Crystal	Space group	Case	Functional	Remark	Result	experimental value
F₃Rh	R3̄c, #167	(112̄0) face, t_film = 12.2 Å	BLYP	-	ionization energy 6.64 eV	-
HNa	Fm3̄m, #225	(001) face, t_film = 21.6 Å	PET-MAD-S 1.6 (machine-learned potential)	-	surface energy 0.28 J/m^2	-
anatase (O₂Ti)	-	-	DFT-PBEsol	-	unit cell dimension a 3.773 Å; unit-cell edge length c 9.552 Å	a = 3.784, c = 9.515 Å (anatase)
S₄SnV	C2/m, #12	atomically thin sheet, 2-layer stack	PBE+D3(BJ)	doubtful: the cells may differ in a second way, such as a distortion that only some of them made, so their differences needn't come from the stated change	density of states within about 0.2 eV of the Fermi energy 0.387 states/eV per atom; spin polarization ratio near the Fermi energy 72.25 %; largest atomic spin magnetic moment 0.829 μ_B	-
O₃SnZn	R3c, #161	Ga_{Zn} center, substituted fraction x = 1/8	DFT-PBE	-	ΔE_sub -0.35 eV	-
GePb	F4̄3m, #216	(110) face, t_film = 6.8 Å	DFT-PBE	-	⟨d_NN⟩ 2.799 Å; slab thickness d between the centres of the outermost atoms 5.292 Å; shortest interatomic distance 2.791 Å	-
O₄TiZr	P2/c, #13	-	DFT-r2SCAN	-	enthalpy of formation -3.49 eV per atom	O4TiZr (Pbcn): formation enthalpy -2024.1 kJ/mol (298 K)
hcp Zr	-	(112̄0) face, t_film = 4.8 Å	DFT-r2SCAN	-	vacuum work function 3.22 eV	Zr (P63/mmc): work function 4.05 eV (photoelectric measurement)
O₅Ta₂	Cmmm, #65	(110) face, t_film = 3.7 Å	HSE06@PBE	-	computed direct band gap 4.782 eV	bulk O5Ta2 (Amm2): band gap 4.0 eV (powder, diffuse reflectance)
tetragonal perovskite BaO₃Ti	-	-	DFT-PBE	-	unit cell dimension a 3.996 Å; unit-cell edge length c 4.227 Å; ρ_calc 5.735 g/cm³; ⟨d_NN⟩ 2.093 Å; average nearest-neighbor distance around Ba (CN = 4) 2.819 Å	a = 3.992, c = 4.036 Å (tetragonal, bulk), density 6.02 g/cm³ (perovskite)
rock-salt MgS	Fm-3m	(001) surface, 7.8 Å film	DFT (LDA)	-	computed direct band gap 3.030 eV	-
HfO2	Pca21	neutral Hf vacancy, 24-atom cell	DFT-PBE	-	mean radial displacement of the defect's first coordination shell (positive outward) 0.254 Å; max. displacement of host atoms 0.805 Å	-
Bi₂S₄Zn	I4̄2d, #122	-	PET-OMAD-S (machine-learned potential)	-	G_VRH 20.46 GPa; VRH Young's modulus 54.81 GPa; elastic modulus C11 97.36 GPa; elastic modulus C12 32.91 GPa; elastic modulus C13 44.57 GPa; elastic modulus C33 74.02 GPa	-
BiF₂N₂Sb	C2/c, #15	Bi_{Sb}⁰ center, 24 atoms per supercell, pure elements as reference	PBE+D3	doubtful: it includes the strain energy of another functional's geometry	formation enthalpy 1.84 eV	-
Hf₃SSe₇Zr	Cm, #8	-	DFT-PBE	doubtful: the gap is so narrow that the bands may be inverted	hole eff. mass (directional harmonic avg.) 0.286 m_e	-
Bi₂O₂Te	I4/mmm, #139	(101) face, t_film = 11.4 Å	PBEsol+D3(BJ)	-	electron affinity (EA) 3.26 eV	-
AlGa₂In₃S₂Se₄	Cm, #8	-	PBE+D3(BJ)	-	enthalpy of formation -0.57 eV per atom	-
HfMoN₂	P6̄m2, #187	(112̄0) face, t_film = 5.5 Å	DFT-r2SCAN	doubtful: it includes the strain energy of another functional's geometry	surface energy 1.16 J/m^2	-
C₆Hf₃Si₂Ti	P31m, #157	-	DFT-PBE	doubtful: it includes the strain energy of another functional's geometry	mixing energy relative to HfSiC₂ and HfTiC₂ in the P3m1 structure 54.58 meV/atom	-
SSeTeZn₃	Cm, #8	(010) face, t_film = 6.1 Å	HSE06@PBE	-	electron affinity (EA) 3.36 eV	-
2H-CSi	P6₃mc, #186	(112̄0) face, 9.2 Å layer with hydrogen surface passivation	DFT-PBEsol	-	ionization energy 5.07 eV	-
CIn₂S	R3m, #160	(112̄0) face, t_film = 7.7 Å	WC	-	computed direct band gap 0.632 eV	-
γ-GaSe	-	atomically thin sheet, 1 layer thick	rev-vdW-DF2	-	electron affinity (EA) 4.13 eV	GaSe (phase not stated): electron affinity 3.35 eV
Ge₃Si₅Sn₆	P1, #1	v_{Si}⁰ center (next to 1 Ge and 3 Si), 28-atom simulation cell	DFT-PBE	-	density of states within about 0.4 eV of the Fermi energy 0.274 states/eV per atom	-
Al₂CuN₄Si	P6̄m2, #187	(112̄0) face, t_film = 4.7 Å	PET-MAD-S 1.6 (machine-learned potential)	-	surface energy 2.07 J/m^2	-
As₂K₄Zn	R3̄m, #166	-	DFT-PBEsol	-	unit cell dimension a 5.679 Å; unit-cell edge length c 26.69 Å	a = 5.753, c = 26.866 Å (293 K, diffraction)
CrO₃	Ama2, #40	N_{O} center (site 3 of 3), substituted fraction x = 1/24	LDA+U	-	total spin magnetic moment of the cell 1 μ_B; largest atomic spin magnetic moment 0.631 μ_B	-
In3PAs2	P3m1	neutral In vacancy (next to 1 As and 3 P), 24-atom cell, from the pure elements	DFT-PBE	doubtful	formation enthalpy 3.71 eV	-
Ag₂CuSn	Pm, #6	(010) face, t_film = 6.9 Å	DFT-PBEsol	-	vacuum work function 4.57 eV	-
GeHg₄Se₈Ti	C2, #5	v_{Hg}⁰ center (site 2 of 3), 28 atoms per supercell, pure elements as reference	PET-OMat-S+D3(BJ) (machine-learned potential)	-	formation enthalpy 1.53 eV	-
Ga₂N₃Y	P3m1, #156	Nᵢ⁰ center, 24 atoms per supercell, pure elements as reference	DFT-PBEsol	doubtful: it includes the strain energy of another functional's geometry	formation enthalpy 2.30 eV	-
NaO₂Tl	R3̄m, #166	Cuᵢ⁰ center, 28-atom simulation cell	DFT-r2SCAN	-	max. displacement of host atoms 0.689 Å	-